DFT results

crystal, space group, case, method, remark, result, observed
Hf3Ge3N8, "Imm2, No. 44", "neutral vacancy on the Ge sublattice (V(Ge)) (5-fold site), relative to the pure elements, supercell of 28 atoms", PBE, doubtful: it includes the strain energy of another functional's geometry, E_form 3.22 eV, -
LiNbO3-type lithium metatantalate, -, -, PBEsol, -, volume per atom 10.4 Å³/atom, volume 10.56 Å³/atom (diffraction)
Ga2AlB2P5(11-20) surface, "R3m, No. 160", 7.2 Å thick film, PBE, -, electron affinity 4.38 eV, -
cesium silver titanium fluoride (Cs2AgTiF6), "Fm-3m, No. 225", -, PBE, -, density 4.788 g/cc; avg. NN distance r_NN 2.298 Å; a-axis length 9.057 Å; mean bond length at the Cs site for 12-fold coordination 3.213 Å, -
bismuth ruthenium iron oxide (Bi2RuFeO6), "R3, No. 146", "Pb dopant on a Fe site (Pb(Fe)), sublattice concentration 1/4", r²SCAN+rVV10, not the ground state, electronic density of states near the Fermi level (within about 0.4 eV) 0.272 states/eV per atom; near-E_F spin polarization -83.75 %; total magnetic moment per cell 20 μ_B; max. atomic spin moment m_s 3.707 μ_B, -
MoGeSi(010) surface, "Fdd2, No. 43", 4.4 Å thick film, PET-MAD-S 1.6 (machine-learned potential), -, surface formation energy 1.84 J/m^2, -
intermetallic Zr2Ga, "I4/mcm, No. 140", "Ge dopant on a Ga site (Ge(Ga)), with 25% germanium", vdW-DF-C09, -, electronic density of states near the Fermi level (within about 0.4 eV) 0.891 states/eV per atom, -
LaSiGeTaO8(100) surface, "I-4m2, No. 119", 3.5 Å thick film, r2SCAN, -, electron affinity 4.59 eV, -